{"compound": "CsGdCdS3", "space_group": "Cmcm", "method": "DFT-HSE06", "computed minimum direct band gap [eV]": 3.74}
{"compound": "Na2Mg3Br8", "space_group": "R-3m", "method": "DFT-r2SCAN", "computed minimum direct band gap [eV]": 4.85}
{"compound": "PbTeSe3", "space_group": "P21/c", "method": "DFT-HSE06", "computed minimum direct band gap [eV]": 1.58, "computed band gap including spin-orbit coupling [eV]": 1.36}
{"compound": "ZnAlAsS", "space_group": "R3m", "method": "DFT-HSE06", "computed minimum direct band gap [eV]": 2.27, "computed band gap including spin-orbit coupling [eV]": 2.17}
{"compound": "Mg3ZnTe4", "space_group": "I-42m", "method": "DFT-HSE06", "computed minimum direct band gap [eV]": 2.98}
{"compound": "In3AlAs4", "space_group": "P-43m", "method": "DFT-HSE06", "computed minimum direct band gap [eV]": 1.04, "computed band gap including spin-orbit coupling [eV]": 0.92}
{"compound": "BiAuO2", "space_group": "P63/mmc", "method": "DFT-HSE06", "computed minimum direct band gap [eV]": 2.17, "computed band gap including spin-orbit coupling [eV]": 1.29}
{"compound": "Tl4CdI6", "space_group": "P4/mnc", "experimental value": "band gap 2.8 eV (direct)", "method": "DFT-HSE06", "computed minimum direct band gap [eV]": 2.62, "computed band gap including spin-orbit coupling [eV]": 2.25}
{"compound": "Ca2MgWO6", "space_group": "P21/c", "method": "DFT-HSE06", "computed minimum direct band gap [eV]": 4.96}
{"compound": "K2Cu2ThSe4", "space_group": "C2/m", "method": "DFT-HSE06", "computed minimum direct band gap [eV]": 1.61}
{"compound": "SrSn(PO4)2", "space_group": "C2/m", "method": "r2SCAN+rVV10", "computed minimum direct band gap [eV]": 4.81}
{"compound": "wurtzite-derived orthorhombic ZnSnN2", "space_group": "Pna21", "method": "r2SCANh", "computed minimum direct band gap [eV]": 1.23, "computed band gap including spin-orbit coupling [eV]": 1.23, "mass per unit volume [g/cm³]": 6.59, "energy relative to the most stable decomposition products [meV atom⁻¹]": -65}
{"compound": "Sb6O8S", "space_group": "R-3", "method": "DFT-HSE06", "computed minimum direct band gap [eV]": 3.06, "computed band gap including spin-orbit coupling [eV]": 2.79, "mass per unit volume [g/cm³]": 5.62, "energy relative to the most stable decomposition products [meV atom⁻¹]": 84}
{"compound": "Cs3Tl(TeO3)2", "space_group": "P-3", "method": "DFT-HSE06", "computed minimum direct band gap [eV]": 3.69, "computed band gap including spin-orbit coupling [eV]": 3.39, "mass per unit volume [g/cm³]": 5.05, "energy relative to the most stable decomposition products [meV atom⁻¹]": 14}
{"compound": "Ti3GeO8", "space_group": "P2/m", "method": "DFT-r2SCAN", "computed minimum direct band gap [eV]": 2.02}
{"compound": "Ba4Nb2O9", "space_group": "P63/m", "method": "DFT-HSE06", "computed minimum direct band gap [eV]": 5.16}
{"compound": "Co(H2PO2)Cl·H2O", "space_group": "Pbca", "method": "DFT-r2SCAN", "computed minimum direct band gap [eV]": 1.83}
{"compound": "Cu2HgSiSe3S", "space_group": "Pmn21", "method": "DFT-HSE06", "computed minimum direct band gap [eV]": 1.28}
{"compound": "ordered Ga0.5Al0.5As0.5P0.5", "space_group": "R3m", "method": "DFT-HSE06", "computed minimum direct band gap [eV]": 2.15, "computed band gap including spin-orbit coupling [eV]": 2.00}
{"compound": "K2AuBi", "space_group": "Cmcm", "method": "DFT-HSE06", "computed minimum direct band gap [eV]": 1.58, "computed band gap including spin-orbit coupling [eV]": 1.28}
{"compound": "Ce2FeO5", "space_group": "Pnma", "method": "DFT-HSE06", "computed minimum direct band gap [eV]": 0.34}
{"compound": "MgCl2", "space_group": "Im-3m", "experimental value": "MgCl2 (R-3m): band gap 7.5 eV (estimated from Cl K X-ray emission and absorption spectra)", "method": "DFT-HSE06", "computed minimum direct band gap [eV]": 3.60}
{"compound": "Sr6SnO8", "space_group": "Fm-3m", "method": "r2SCANh", "computed minimum direct band gap [eV]": 3.84, "mass per unit volume [g/cm³]": 4.96, "energy relative to the most stable decomposition products [meV atom⁻¹]": 31}
{"compound": "Cu4SiP8", "space_group": "I41/a", "method": "DFT-HSE06", "computed minimum direct band gap [eV]": 2.05}